## orthorhombic NiPt2Fe (Cmmm, No. 65)
PBEsol results
longest Fe bond length in the first coordination shell: 2.701 Å

## tetragonal Ga2Sc2Mg (P4/mbm, No. 127), +1% (001) biaxial strain
PET-OMat-S (machine-learned potential) results
remark: doubtful: it relaxed to a cell whose proportions differ from the given one's by over 8%
E_strained − E_unstrained: 0.999 meV per atom
mean in-plane stress (negative in compression): 0.778 GPa

## monoclinic TaSiC2 (Pm, No. 6), [001] axis strained uniaxially by -1.5%
CHGNet 0.3.0 (machine-learned potential) results
E_strained − E_unstrained: 0.543 meV per atom
uniaxial tensile stress (negative in compression): -1.159 GPa

## trigonal Zn3CS (P3m1, No. 156)
PBE results
N(E) within ~0.2 eV of EF: 0.054 states/eV per atom

## Ba2TiMoS6 (P-3m1)
r²SCAN results
magnetic moment: 0.08 μB per atom

## hexagonal ordered Ba0.5Sr0.5VO3 (P-6m2, No. 187), magnetic ordering: ferromagnetic
r²SCAN results
magnetic moment: 0.01 μB per atom

## tetragonal BiLi4H4 (I4/m, No. 87)
optB88-vdW results
calculated band gap: 0.00 eV

## hexagonal HfN (hafnium nitride) (P6_3/mmc, No. 194), [0001] axis strained uniaxially by +3.6%
PBEsol results
remark: without LO-TO splitting
ω_max(Γ): 608 cm^-1

## ScPb2NbO6 (Amm2)
LDA results
remark: doubtful: it includes the strain energy of another functional's geometry
ΔEf: -2.62 eV/atom

## trigonal ordered Mg0.25Zn0.75S0.5Se0.5 (P3m1, No. 156), [0001] axis strained uniaxially by -0.75%
MACE-MPA-0 (machine-learned potential) results
remark: without LO-TO splitting
ω_max(Γ): 349 cm^-1

## orthorhombic ordered Sn0.25Si0.75O2 (Pmmm, No. 47), -2% (001) biaxial strain
PBEsol results
lattice parameter a: 2.760 Å
unit-cell parameter b: 6.036 Å
unit-cell parameter c: 6.248 Å
crystallographic density Dx: 5.281 g/cm^3
average nearest-neighbour interatomic distance: 1.778 Å
shortest bond length from Si to its first coordination sphere: 1.674 Å

## tetragonal PbSiGe2 (P-4m2, No. 115), [100] axis strained uniaxially by -1.2%
LDA results
remark: doubtful
N(E) within ~0.2 eV of EF: 0.053 states/eV per atom

## LiAgTaNbO6 (R3)
MACE-MPA-0 (machine-learned potential) results
lowest optical phonon frequency at Γ (imaginary shown as negative): 66.96 cm^-1

## rhombohedral CeLaH6 (R-3m, No. 166), under biaxial strain of -3.6% in the (11-20) plane, other dimensions fixed
PBEsol results
magnetic moment: 0.12 μB per atom

## CuAsN2 (I-42d)
r²SCAN+rVV10 results
calculated band gap: 0.00 eV

## trigonal Zn2CaS2Se (P3m1, No. 156)
PBEsol results
harmonic mean of the directional hole effective masses: 0.460 m_0

## orthorhombic AuTh (Cmcm, No. 63)
r²SCAN results
longest Au bond length in the first coordination shell: 3.282 Å

## trigonal Mg2PBr (P3m1, No. 156)
PBE results
lattice parameter a: 3.986 Å
unit-cell parameter c: 6.798 Å
crystallographic density Dx: 2.831 g/cm^3
average nearest-neighbour interatomic distance: 2.585 Å
shortest bond length from P to its first coordination sphere: 2.536 Å
longest P bond length in the first coordination shell: 2.638 Å

## tetragonal Al2NiTa (I-4m2, No. 119), [110] axis strained uniaxially by +1%
rSCAN results
calculated band gap: 0.00 eV

## tetragonal CdBaPF (P4/nmm, No. 129)
LDA results
calculated band gap: 0.97 eV

## orthorhombic Bi3Mn2O7 (Cmc2_1, No. 36)
PBE+U results
lattice parameter a: 20.44 Å
unit-cell parameter b: 5.851 Å
unit-cell parameter c: 5.833 Å

## HfO2 (Pca21)
PBE results
calculated min. direct gap: 4.752 eV
measured: HfO2 (monoclinic, P21/c): smallest direct gap 5.61 eV (powder, 300 K, diffuse reflectance)

## rhombohedral ordered Sn0.5Ge0.5Te (R-3m, No. 166)
PBEsol results
remark: doubtful: it includes the strain energy of another functional's geometry
ΔEf: -0.21 eV/atom

## orthorhombic Al2Cu2Co (Imm2, No. 44)
PBEsol results
ΔEf: -0.15 eV/atom

## TaMoN2 (Pmm2)
r²SCAN results
N(E) within ~0.2 eV of EF: 0.383 states/eV per atom
mean Fermi speed: 4.484 10⁵ m/s

## tetragonal Mn2Sr2GeO7 (P-42_1m, No. 113)
PBE+U results
lattice parameter a: 8.278 Å
unit-cell parameter c: 5.431 Å

## W2Mo2S5Se3, sheet, +1.2% uniaxial strain in its plane, at right angles to a shortest lattice vector
r²SCAN results
electron band mass: 0.39 m_0

## rhombohedral ordered Ta0.8Nb0.2C (R-3m, No. 166)
PET-MAD-S 1.6 (machine-learned potential) results
average volume per atom: 11.1 Å^3/atom

## TiTaN2 (P4/mmm)
PBEsol results
N(E) within ~0.2 eV of EF: 0.446 states/eV per atom

## trigonal Al2MgSiO6 (P-3m1, No. 164), +1.5% (0001) biaxial strain
r²SCAN results
harmonic mean of the directional hole effective masses: 1.340 m_0

## SnSSe, freestanding sheet, uniaxial Δa/a0 = +2.4%, with a the shortest lattice vector
PBEsol results
harmonic mean of the directional hole effective masses: 0.345 m_0
E_strained − E_unstrained: 4.258 meV per atom
uniaxial stress as force per unit width (positive for tension): 1.401 N/m

## orthorhombic Mg3CaH8 (Immm, No. 71), pressure: 3 GPa
PBE results
calculated min. direct gap: 3.332 eV